Simulation summary

formula  symmetry  system  functional  remark  result  experimental value
Hf₂N₂O  C2/c  ε_biax = -2% in the (001) plane  HSE06 hybrid DFT  -  calculated Eg 3.24 eV  -
WO₂Cl₂  Pmc2₁  under uniaxial strain of -1% in the [100] direction  rev-vdW-DF2  doubtful  average electron effective mass 0.67 m_0  -
YGaO₃  R32  -  DFT (PBEsol)  -  bulk modulus 173 GPa  -
AuAlMn₃O₈  Cm  -  SevenNet-0 (machine-learned potential)  doubtful: it relaxed to a cell whose proportions differ from the given one's by over 8%  G_Hill 43.91 GPa; Hill Young's modulus EH 113.3 GPa; Poisson's ratio (Hill) 0.290; vL (polycrystal) 5.149 km/s; S-wave velocity of the polycrystalline material 2.800 km/s; ΘD (elastic) 408.7 K  -
Lu₄RuAuAg₂  R-3m  -  vdW-DF-cx  -  cell volume per atom 20.4 A^3/atom  -
Zr2HfTiO8  Immm  -0.8% biaxial strain in the (001) plane  PET-MAD-S 1.6+D3(BJ) (machine-learned potential)  -  cell volume per atom 11.9 A^3/atom  -
Ge3Si3N8  P-6  -1% biaxial strain in the (0001) plane  DFT (PBEsol)  -  a 7.755 Å; lattice parameter c 3.007 Å; density 4.391 g/cm3; mean distance to the closest neighbouring atom 1.757 Å; shortest bond length from Ge to its first coordination sphere 1.817 Å; longest center-to-vertex distance in the Ge coordination polyhedron 1.844 Å  -
Ge2SbSe2I3  Cmcm  -  DFT-LDA  -  harmonic mean of the directional hole effective masses 1.483 m_0  -
MnFe₂Ni₃  P2/m  -  AM05  -  magnetic moment per atom 1.44 μ_B/atom  -
anatase TiO2  I41/amd  +4.5% shear strain between [100] and [001]  rigid-ion Morse (force field)  -  lowest Γ-point phonon frequency excluding acoustic modes (imaginary reported as negative) 256.9 1/cm  -
Cu4In3GaO8  P2/m  +1% uniaxial strain along [100]  PET-OMAD-S (machine-learned potential)  -  strain energy 0.563 meV atom⁻¹; uniaxial stress (tension positive) 1.387 GPa  -
CuBiO₂  Pnma  -  MACE-MPA-0 (machine-learned potential)  -  G_Hill 17.81 GPa; Hill Young's modulus EH 49.68 GPa; Poisson's ratio (Hill) 0.395; vL (polycrystal) 3.486 km/s; S-wave velocity of the polycrystalline material 1.455 km/s; ΘD (elastic) 198.6 K  -
α-Si₃N₄  P31c  -  DFT (PBE)  -  cell volume per atom 10.7 A^3/atom  volume 10.49 Å³/atom (diffraction)
TaNb₅P₆  P-6  -  DFT (PBE)  -  calculated Eg 0.00 eV  -
W₃Ni₂  P4/mmm  -  DFT-LDA  doubtful: it includes the strain energy of another functional's geometry  ΔHf 0.12 eV atom⁻¹  -
Ti₂TaCu₃  P3m1  -  EAM (force field)  -  lowest Γ-point phonon frequency excluding acoustic modes (imaginary reported as negative) 35.47 1/cm  -
aktashite (Cu₆Hg₃As₄S₁₂)  -  under uniaxial strain of -3% in the [0001] direction  DFT (PBEsol)  -  a 13.75 Å; lattice parameter c 8.971 Å; density 5.656 g/cm3; mean distance to the closest neighbouring atom 2.289 Å; shortest bond length from S to its first coordination sphere 2.232 Å; longest center-to-vertex distance in the S coordination polyhedron 2.570 Å  unstrained Cu6Hg3As4S12 (aktashite, R3): a = 13.73, c = 9.329 Å, density 5.5 g/cm³ (experimental density)
1T-TiSe₂  -  +1.6% (0001) biaxial strain, out-of-plane dimension fixed  DFT-LDA  -  lowest Γ-point phonon frequency excluding acoustic modes (imaginary reported as negative) 139.9 1/cm  -
Ta2Mo2CN3  C2/m  -  DFT (PBEsol)  -  cell volume per atom 10.2 A^3/atom  -
TiSi₃Ge₄  P-43m  -  DFT-LDA  -  density 4.019 g/cm3; mean distance to the closest neighbouring atom 2.412 Å; a 5.589 Å; average of the 4 shortest interatomic distances from the Ti site 2.473 Å  -
orthorhombic IrSi  -  -  PBE+SOC  -  density of states within about 0.4 eV of the Fermi energy 0.363 states/eV per atom  -
wurtzite AlP  -  under uniaxial strain of +2% in the [1-100] direction  r2SCAN meta-GGA  -  strain energy 3.483 meV atom⁻¹; uniaxial stress (tension positive) 2.726 GPa  -
VMoN₂  P-3m1  -  CHGNet 0.3.0 (machine-learned potential)  -  cell volume per atom 9.4 A^3/atom  -
ZrNbNi₂  Pm  under uniaxial strain of -1.2% in the [010] direction  r2SCAN meta-GGA  -  longest center-to-vertex distance in the Nb coordination polyhedron 2.788 Å; average transverse strain 0.514 %  -